vdW-DF-cx gives hexagonal Nb3Se4 (P6_3/m) a cell volume per atom of 22 Å³/atom. In experiments on Nb3Se4 (P63/m), the volume is 21.48 Å³/atom (diffraction).
r2SCAN predicts that orthorhombic MgCdHg2S4 (Pmm2) (using the MgCdHg2Se4 cell parameters) has an average nearest-neighbor distance of 2.617 angstrom and an average distance from the S site to its 4 nearest neighbors of 2.648 angstrom.
HSEsol gives trigonal SrCa3Cu4 (P3m1) (-2% uniaxial strain parallel to [1-100]) a theoretical electronic band gap of 0.0 eV.
G0W0+BSE predicts that ZnAl2O4 spinel (Fd-3m) (+3% shear strain between [001] and [110]) has a refractive index at 589 nm including excitonic effects of 1.782. Experiment gives unstrained ZnAl2O4 (spinel, Fd-3m) a refractive index of 1.805 (at 589 nm).
PBEsol predicts that monoclinic Li2CuPS4 (Pc) (using the Li2CuSbS4 cell parameters) has an electron effective mass of 1.05 m0.
r²SCAN+D3(BJ) predicts that ZrSn3SSe7 (P3m1) has a mass density of 5.567 g cm⁻³, an average nearest-neighbor distance of 2.685 angstrom, a cell parameter a of 3.795 angstrom and an average distance from the Zr site to its 6 nearest neighbors of 2.691 angstrom.
MACE-MPA-0 (machine-learned potential) predicts that Ca2CoPO6 (Fm-3m) has a lowest zone-centre optic mode frequency (negative when imaginary) of -163.5 cm⁻¹.
PBEsol gives orthorhombic Co5Cu2 (Immm) a density of electronic states g(E) within roughly 0.2 eV on either side of the Fermi level of 1.056 states/eV per atom, a spin polarisation in the vicinity of the Fermi level of -70.67 % and a largest local magnetic moment (spin contribution) of 1.640 Bohr magnetons.
LDA gives monoclinic Sc6Te2S (C2/m) (remark: doubtful: it includes the strain energy of another functional's geometry) an E_f of -1.1 eV atom⁻¹.
r2SCAN predicts that Ru2O3 (Cmcm) has a mass density of 7.930 g cm⁻³, an average nearest-neighbor distance of 2.008 angstrom, a cell parameter a of 3.305 angstrom, a b lattice parameter of 9.056 angstrom, a cell parameter along the c axis of 7.000 angstrom and a first-shell ⟨d⟩ at the Ru site of 2.203 angstrom.
HSE06+D3 gives triclinic C10H9N3 (P-1) (at 0.5 GPa) a cell volume per atom of 10 Å³/atom. When C10H9N3 (P-1) at ambient pressure is measured, the volume is 10.40 Å³/atom (200 K, diffraction).
r2SCAN gives orthorhombic KAg3F6 (Cmmm) a density of electronic states g(E) within roughly 0.2 eV on either side of the Fermi level of 0.442 states/eV per atom.